Simulation summary

- monoclinic SrLaO4 in Cm, (100) biaxial strain, ε∥ = +2.25%, ε⊥ = 0: r2SCAN meta-GGA elastic strain energy 7.512 meV/atom, mean in-plane stress σ∥ (positive = tensile) 3.113 GPa
- tetragonal W2Ni4Al3Ge3 in I4/mmm: DFT (PBEsol) (remark: without LO-TO splitting) highest-frequency Γ mode without LO–TO splitting 320 cm-1
- cubic NiGe in P2_13: DFT-LDA (remark: doubtful: the average over energy may be far from the value at the Fermi level itself, and can even change the other way) density of states N(E) averaged over approximately EF ± 0.2 eV 0.387 states/eV per atom
- tetragonal LaAuZnAl2 in I-4m2: r2SCAN meta-GGA ρλ along the c-axis 12.20 10⁻¹⁶ Ω m²
- Li3SH in Pm-3m: WC theoretical bandgap 4.19 eV
- tetragonal GaAsS4 in I-4: DFT (PBEsol) theoretical bandgap 1.51 eV
- orthorhombic Ti6Cd2Cu in Fmmm, under uniaxial strain of +0.75% in the [010] direction: r2SCAN meta-GGA (remark: without LO-TO splitting) highest-frequency Γ mode without LO–TO splitting 283 cm-1
- trigonal Nb2SeS3 in P-3m1: r²SCAN+rVV10 atomic volume 20.2 Å^3/atom
- tetragonal Mg2CdZnTe4 in P-4m2: r2SCAN meta-GGA a-axis length 4.517 angstrom, c lattice constant 12.86 angstrom, ρ 4.662 g/cm^3, mean nearest-neighbour distance 2.754 angstrom
- hexagonal Ni3Al2Bi in P-6m2: DFT (PBEsol) bulk modulus K 129 GPa
- monoclinic Cd4SnSiO8 in P2/m: HSE06 hybrid DFT atomic volume 11.8 Å^3/atom
- rhombohedral Ti4C3 in R3m: DFT-LDA (remark: doubtful: it includes the strain energy of another functional's geometry) enthalpy of formation -0.81 eV atom⁻¹
- trigonal BiSCl in P3m1, keeping the BiSBr lattice: DFT-LDA (remark: without LO-TO splitting) highest-frequency Γ mode without LO–TO splitting 263 cm-1
- cubic LiHfIrGe in F-43m: DFT-LDA elastic constant C44 113.9 GPa, isotropic Poisson ratio (VRH) 0.307, longitudinal sound speed in the polycrystalline material 4.685 km/s, polycrystalline transverse sound velocity 2.472 km/s, ΘD (elastic) 337.4 K
- wurtzite GaP in P63mc, +2.4% biaxial strain in the (10-10) plane: HSE06 hybrid DFT theoretical bandgap 1.88 eV; vs measured: GaP (P63mc): band gap = 2.19 eV (nanostructure, film, 10 K, photoluminescence excitation)
- hexagonal WFe5 in P-62m: r2SCAN meta-GGA (remark: without LO-TO splitting) highest-frequency Γ mode without LO–TO splitting 303 cm-1